First-principles data

Formula & Symmetry & Method & Volume [Å³/atom] & experiment \\
\hline
rock-salt SnS & Fm-3m & PET-OMat-S (machine-learned potential) & 25.0 & volume 24.39 Å³/atom (diffraction) \\